Computed values

Q: What does GGA-PBEsol give for rhombohedral Zn₅CdSe₆ [R3m]?
A: The heat of formation is -0.64 eV atom⁻¹.

Task: estimate the GGA-PBEsol result for trigonal Sc₂O₂S [P3̄m1].
Answer: heat of formation -3.14 eV atom⁻¹
In the lab, Sc2O2S (hexagonal, P63/mmc) shows a formation enthalpy of -1828 kJ/mol (298 K).

Q: What does BEEF-vdW give for orthorhombic RuTa₅ [Cmmm]?
A: The heat of formation is -0.17 eV atom⁻¹.

Task: estimate the RPA@r2SCAN result for C40 VSi₂.
Answer: heat of formation -0.40 eV atom⁻¹
In the lab, it shows a formation enthalpy of -112 kJ/mol (give or take 0.021, by high-temperature calorimetry).

Task: estimate the AM05 result for orthorhombic AuPtRhMn [Pmmm] (remark: doubtful: it includes the strain energy of another functional's geometry).
Answer: heat of formation -0.08 eV atom⁻¹

Q: What does HSE give for monoclinic AgMgS₂O₆ [C2/m]?
A: The heat of formation is -1.32 eV atom⁻¹.

Task: estimate the r²SCAN result for Zn6Se2TeS3 [P1].
Answer: heat of formation -0.85 eV atom⁻¹

Task: estimate the LDA result for rhombohedral HgNiBa₂ [R3m].
Answer: heat of formation -0.23 eV atom⁻¹

Task: estimate the PET-OMat-S (machine-learned potential) result for InGaAl2P4 [Amm2].
Answer: heat of formation -0.46 eV atom⁻¹

Q: What does optB88-vdW give for trigonal AlVC₂ [P3m1]?
A: The heat of formation is -0.04 eV atom⁻¹.

Task: estimate the SCAN+rVV10 result for tetragonal Ni₄Nb [I4/m].
Answer: heat of formation -0.18 eV atom⁻¹

Q: What does GGA-PBEsol give for monoclinic Sr₂O₅I [C2]?
A: The heat of formation is -1.79 eV atom⁻¹.

Q: What does vdW-DF3-opt2 give for rhombohedral AgSiP [R3m]?
A: The heat of formation is -0.03 eV atom⁻¹.

Task: estimate the HSE result for tetragonal Sc₂BaAs₂ [I4/mmm].
Answer: heat of formation -1.21 eV atom⁻¹

Task: estimate the r²SCAN result for AuCu3In2 [Amm2].
Answer: heat of formation -0.02 eV atom⁻¹

Q: What does LDA give for YScSbAsO8 [I-4m2] (remark: doubtful: it includes the strain energy of another functional's geometry)?
A: The heat of formation is -2.55 eV atom⁻¹.